DFT results

## Na2Mg2Si2O7 (P-31m)
r²SCAN results
remark: doubtful
hole mass (harmonic mean over directions): 1.710 m_e

## In3GaP4 (P-4m2), with the lattice vectors of In3GaAs4
HISS results
computed smallest direct gap: 1.213 eV
experiment: In0.75Ga0.25P (P63mc): band gap = 1.6 eV (nanostructure, 10 K, photoluminescence assigned to band-to-band emission)